DFT results

PBEsol run on MgSc3 (Imm2) finished: volume = 23 Å³ per atom
PBE+D3(BJ) run on Bi3SbTe6 (Pm) finished: volume = 33 Å³ per atom
SevenNet-l3i5+D3(BJ) (machine-learned potential) run on ZrSi3O8 (Cmmm) finished: volume = 9 Å³ per atom
MACE-MPA-0 (machine-learned potential) run on Ru2CuAl (Pmn21) finished: volume = 13 Å³ per atom
PET-OMat-S (machine-learned potential) run on TiTaN2 (P-3m1) finished: volume = 10 Å³ per atom
PET-MAD-S 1.6 (machine-learned potential) run on Mg2CdC3N6 (C2/m) finished: volume = 12 Å³ per atom
PBE run on Al3SbAs2 (Cm) finished: volume = 26 Å³ per atom
PBEsol run on TiGaSb (Fdd2) finished: volume = 18 Å³ per atom
PBEsol run on Sc2Al3In3O12 (R3) finished: volume = 11 Å³ per atom
PET-MAD-S 1.6 (machine-learned potential) run on LaAg2In (Fm-3m) finished: volume = 23 Å³ per atom [experiment: volume 22.90 Å³/atom (diffraction)]
r2SCAN+D3(BJ) run on Sn2SeS3 (P-3m1) finished: volume = 24 Å³ per atom
PBEsol run on SnGeSi2O8 (C2) finished: volume = 15 Å³ per atom
r2SCAN+D3(BJ) run on 1T-PtSe2 (P-3m1) finished: volume = 21 Å³ per atom [experiment: volume 20.18 Å³/atom (diffraction)]
PET-OMat-S (machine-learned potential) run on TiNbW2Al12 (I4/mmm) finished: volume = 16 Å³ per atom
rigid-ion Morse (force field) run on SrCaTiSnO6 (I-4) finished: volume = 12 Å³ per atom
PET-MAD-S 1.6 (machine-learned potential) run on HfTiSi4 (Amm2) finished: volume = 15 Å³ per atom
SevenNet-0 (machine-learned potential) run on corundum-type In2O3 finished: volume = 13 Å³ per atom [experiment: volume 12.61 Å³/atom (diffraction)]
PBEsol run on ScHfZr3AlN2 (P3m1) finished: volume = 17 Å³ per atom
PET-OMAD-S (machine-learned potential) run on Ga3AlN4 (Pm) finished: volume = 11 Å³ per atom
MACE-MPA-0 (machine-learned potential) run on PtTe (R-3m) finished: volume = 24 Å³ per atom [experiment: volume 22.65 Å³/atom (diffraction)]
PET-MAD-S 1.6+D3(BJ) (machine-learned potential) run on InGa2As3 (Imm2) finished: volume = 24 Å³ per atom
PET-MAD-S 1.6 (machine-learned potential) run on Al2PAs (P3m1) finished: volume = 22 Å³ per atom
PW91 run on Al2PSb (Pmn21) finished: volume = 25 Å³ per atom
PBEsol run on Sr5SbP2O12 (P2/m) finished: volume = 12 Å³ per atom
PBEsol run on LiCa3MgB3N6 (R-3m) finished: volume = 12 Å³ per atom
rev-vdW-DF2 run on GeBiSbTe4 (Pm) finished: volume = 32 Å³ per atom
PBE run on CoFe (Cmmm) finished: volume = 11 Å³ per atom [experiment: CoFe (Pm-3m): volume 11.66 Å³/atom (diffraction)]
vdW-DF2 run on NbV4Si3 (I4/mcm) finished: volume = 15 Å³ per atom
PBEsol+D3(BJ) run on Li2Zn2SbP (P-4m2) finished: volume = 17 Å³ per atom
PBE+D3(BJ) run on PdTaNbS6 (Cm) finished: volume = 19 Å³ per atom
PET-OMat-S (machine-learned potential) run on Co2Cu2Al (I4/mmm) finished: volume = 12 Å³ per atom
Stillinger-Weber (force field) run on Cd6Zn4S6TeSe3 (P1) finished: volume = 24 Å³ per atom